Computed values

PET-OMat-S (machine-learned potential) run on Al4N3P (Cm), +0.75% shear strain between [010] and [100] finished: energy relative to the unstrained cell = 0.232 meV/atom, shear stress = 0.695 GPa
DFT-PBEsol run on ordered Cd0.75Zn0.25O (P-43m), -0.5% biaxial strain in the (110) plane finished: lowest optical phonon at the zone centre (negative if imaginary) = 71.53 cm⁻¹
SCAN run on MgYCuZn (F-43m), on the lattice of MgScCuZn finished: computed band gap = 0.0 eV
mTASK run on Rb2AcBiS4 (P2/m), at 4 GPa finished: computed smallest direct gap = 3.426 eV
M06-SX run on BiSeO (I4/mmm) finished: computed band gap = 1.2 eV
DFT-PBEsol run on Ca2BiSb2 (Immm), +2.4% biaxial strain in the (100) plane finished: volume = 30 Å³/atom
DFT-HSE06 run on YZnGa (P6_3mc), at 12 GPa finished: volume = 18 Å³/atom
DFT-r2SCAN run on CsGaSe2 (C2/c), at 0.5 GPa finished: longest distance from Ga to its first shell of neighbours = 2.417 Å, change in volume = -3.510 %
r2SCAN+rVV10 run on SrLi2S2 (P-3m1) finished: density = 2.729 g/cm³, mean distance to the nearest neighbour = 2.542 Å, lattice constant a = 4.126 Å, lattice constant c = 6.834 Å, mean distance from the Li site to its first shell of neighbours = 2.433 Å
DFT-PBEsol run on Rb2PdCl2FBr (Amm2) (remark: doubtful: the cell and its end members may not have kept one structure) finished: energy of mixing from Rb2PdF3Br and Rb2PdCl3Br in the Amm2 structure = 8.472 meV/atom
optPBE-vdW run on KAuICl (R3m) (remark: doubtful: it relaxed to a cell whose proportions differ from the given one's by over 8%) finished: lowest optical phonon at the zone centre (negative if imaginary) = 48.05 cm⁻¹
DFT-PBEsol run on Zn6S2Te3Se (P1) finished: energy of formation = -0.6 eV/atom
DFT-PBEsol run on AlGaTe3 (Cc), -1% biaxial strain in the (100) plane finished: volume = 30 Å³/atom
DFT-PBEsol run on SrSe (P63/mmc) finished: elastic constant C33 = 101.0 GPa, elastic constant C44 = 28.92 GPa, Poisson's ratio (Hill average) = 0.250, longitudinal speed of sound in a polycrystal = 4.176 km/s, transverse speed of sound in a polycrystal = 2.411 km/s, elastic Debye temperature = 256.1 K
LAK run on Ga3AlN3As (Pm) finished: density of states within about 0.2 eV of the Fermi level = 0.027 states/eV per atom
DFT-PBEsol run on Sr2YLaIr (P4/mmm) finished: bulk modulus = 38 GPa
HSE12s run on wolframite-type NiMoO4 (P2/c) (remark: not the ground state) finished: largest spin moment on one atom = 1.803 μB; vs measured: NiMoO4 (C2/m): ordered moment 1.45 μB (for Ni, 1.5 K, neutron powder diffraction)
r2SCAN+rVV10 run on PtAl4Ge (P4/mmm) finished: density of states within about 0.2 eV of the Fermi level = 0.203 states/eV per atom
DFT-r2SCAN run on CaAg2GeS4 (I222), -0.75% uniaxial strain along [100] finished: lowest optical phonon at the zone centre (negative if imaginary) = 50.59 cm⁻¹
DFT-PBEsol run on NaRhF6 (R-3) finished: bulk modulus = 6 GPa
AM05 run on infinite-layer SrCuO2 (P4/mmm), +1.2% uniaxial strain along [110] finished: density of states within about 0.2 eV of the Fermi level = 0.181 states/eV per atom, mean Fermi velocity = 6.696 10⁵ m/s
DFT-r2SCAN run on Ag3Sb (Pmmn) finished: lowest optical phonon at the zone centre (negative if imaginary) = 47.06 cm⁻¹
PET-MAD-S 1.6 (machine-learned potential) run on ordered Si1.5Ge0.5C (I-4m2) finished: shear modulus (Hill average) = 96.58 GPa, Young's modulus (Hill average) = 242.0 GPa, elastic constant C11 = 272.1 GPa, elastic constant C12 = 97.65 GPa, elastic constant C13 = 109.2 GPa, elastic constant C33 = 295.2 GPa
LAK run on ordered CdBeS0.5Se1.5 (P3m1) finished: hole mass (harmonic mean over directions) = 0.492 m_e